1. Al3Co4Mn (space group R-3m): DFT (PBEsol) volume per atom 11 Å3/atom
2. ordered Zr0.5Ti1.5CuAu3 (space group I4mm): DFT (PBEsol) volume per atom 16 Å3/atom
3. Cl2Cs2I2Sn (space group I4/mmm): DFT (PBEsol) volume per atom 41 Å3/atom
4. InIrNb (space group P-62m): DFT (PBEsol) volume per atom 17 Å3/atom
5. CsI3Mg (space group P63/mmc): DFT (r2SCAN) volume per atom 42 Å3/atom
6. Te2SeSO8 (space group Cm): DFT (r2SCAN) volume per atom 15 Å3/atom
7. ordered Si0.5Ge0.5 (space group Pnnm): hybrid DFT (HSE06) volume per atom 21 Å3/atom
8. As4TeS5 (space group Cm): rev-vdW-DF2 volume per atom 23 Å3/atom
9. IrSn4 (space group P4/nbm): PET-MAD-S 1.6 (machine-learned potential) volume per atom 23 Å3/atom [experiment: IrSn4 (I41/acd): volume 22.66 Å³/atom (diffraction)]
10. BrCl5K2S (space group I4mm): hybrid DFT (HSE06) volume per atom 28 Å3/atom
11. TiRuIr2O8 (space group Imm2): MACE-MPA-0 (machine-learned potential) volume per atom 11 Å3/atom
12. Al6NbW (space group C2/m): DFT (PBEsol) volume per atom 15 Å3/atom
13. PoSe3 (space group Im-3m): hybrid DFT (HSE06) volume per atom 25 Å3/atom
14. Zr2Ti2CN3 (space group R3m): PET-OMat-S (machine-learned potential) volume per atom 11 Å3/atom
15. Al3Fe4 (space group I4/mmm): MACE-MPA-0 (machine-learned potential) volume per atom 13 Å3/atom
16. SrYZn2Ga2 (space group P-3m1): MACE-MPA-0 (machine-learned potential) volume per atom 23 Å3/atom
17. CaO3Ti (space group R-3): DFT (PBEsol) volume per atom 12 Å3/atom [experiment: CaO3Ti (Pnma): volume 11.17 Å³/atom (diffraction)]
18. AgF6Te (space group Fm-3m): PET-MAD-S 1.6 (machine-learned potential) volume per atom 20 Å3/atom
19. MgPd3Sc2 (space group P4/mmm): DFT (PBEsol) volume per atom 17 Å3/atom
20. RuCuPt3Al2 (space group I4mm): MACE-MPA-0 (machine-learned potential) volume per atom 15 Å3/atom
21. Co2AgSn4 (space group C2/m): DFT (PBEsol) volume per atom 19 Å3/atom
22. ordered Mg2Si0.5Ge0.5 (space group P4/mmm): hybrid DFT (HSE06) volume per atom 21 Å3/atom
23. MgTiZr2 (space group P4/mmm): EAM (force field) volume per atom 21 Å3/atom
24. Mo6Ni7 (space group R-3m): PET-OMat-S (machine-learned potential) volume per atom 13 Å3/atom